1. Sb₂AsSe₂ [C2/m]: r2SCAN+rVV10 theoretical band gap 0.12 eV
2. wolframite-type zinc tungsten oxide: evGW0 theoretical band gap 4.90 eV
3. half-Heusler LiInSn: HSE06 (remark: without spin-orbit coupling) theoretical band gap 0.12 eV
4. lithium hexafluoroniobate [R3̄]: DD-r2SCANH with spin-orbit coupling theoretical band gap 10.85 eV
5. KNaTe [Pnma]: HSE06 theoretical band gap 2.80 eV
6. SnGe₇F₃₂ [I4̄3m]: HSE06 theoretical band gap 7.18 eV
7. Ag2HgSe2 [P21/c]: r2SCAN+rVV10 theoretical band gap 0.46 eV
8. Cs₂HgTe [Fm3̄m]: G0W0 with spin-orbit coupling theoretical band gap 2.77 eV
9. Bi₃O₂Se₃ [I4/mmm], start: r²SCAN: GW (G0W0 from r2SCAN) theoretical band gap 1.03 eV
10. rock-salt barium monoxide: HSE06 theoretical band gap 3.30 eV; vs lab value: band gap = 4.0 eV (rocksalt)
11. Li₄Sn₃Se₈ [R3̄m]: DD-r2SCANH with spin-orbit coupling theoretical band gap 1.32 eV
12. HfRh₂Sn₂ [I4/mmm]: r²SCAN theoretical band gap 0.00 eV
13. K₂Ag₂GeS₄ [Fddd]: DD-r2SCANH with spin-orbit coupling theoretical band gap 3.47 eV
14. K₃Ta₃O₆(BO₃)₂ [P6̄2m]: HSE06 theoretical band gap 4.23 eV; vs lab value: band gap = 4.1 eV (powder, solid-state synthesis, later study)
15. kesterite Ag2ZnGeS4 [I-4]: DD-RSH-CAM with spin-orbit coupling theoretical band gap 2.70 eV; vs lab value: Ag2ZnGeS4 (tetragonal, I-42m): band gap = 2.5 eV
16. Cd₁₆Zn₇BeSe₁₆S₈ [Pm]: HSEsol theoretical band gap 1.99 eV
17. CuHg2BS4 [I-4]: HSE06 theoretical band gap 1.29 eV
18. Pr2C2S [C2/m]: HSE06 (remark: 4f levels left out) theoretical band gap 0.00 eV
19. Ta2W3N6 [P63/mcm]: HSE06 theoretical band gap 0.00 eV
20. Zn3Ta2O8 [C2/c]: HSE06 theoretical band gap 5.46 eV; vs lab value: band gap = 4.5 eV (powder, UV-Vis diffuse reflectance)
21. LuY₁₅Ge₁₆O₅₆ [R3̄m]: HSE06 theoretical band gap 5.19 eV
22. Cs₃Sr₂H₇ [I4/mmm]: HSE06 theoretical band gap 3.81 eV
23. Li₂Nb₄O₁₁ [C2/c]: an optimally tuned hybrid with spin-orbit coupling theoretical band gap 4.42 eV
24. columbite calcium metaniobate: HSE06 theoretical band gap 5.29 eV
25. Ag₂GaAlS₄ [I4̄]: HSE06 theoretical band gap 2.70 eV
26. 10H-SiC [P3m1], start: r²SCAN: GW (G0W0 from r2SCAN) theoretical band gap 3.28 eV; vs lab value: SiC (6H, P63mc): band gap = 3.03 eV
27. Tb₂Er₃Si₄ [P2₁/c]: r²SCAN (remark: 4f levels left out) theoretical band gap 0.00 eV
28. Tl₂MgSe₂ [R3̄m]: r2SCAN+rVV10 theoretical band gap 0.38 eV
29. cubic strontium manganese trioxide: r²SCAN theoretical band gap 0.96 eV; vs lab value: SrMnO3 (4H hexagonal perovskite, P63/mmc): band gap = 2.5 eV (film, UV-Vis transmission)
30. alpha-Fe2O3 [R-3c]: HSE06 theoretical band gap 3.42 eV; vs lab value: band gap = 2.1 eV (hematite, n-type)
31. LiGeF₅ [C2/c]: HSE06 theoretical band gap 8.02 eV
32. Al₃₅NbN₃₆ [P3m1]: HSE06 theoretical band gap 2.26 eV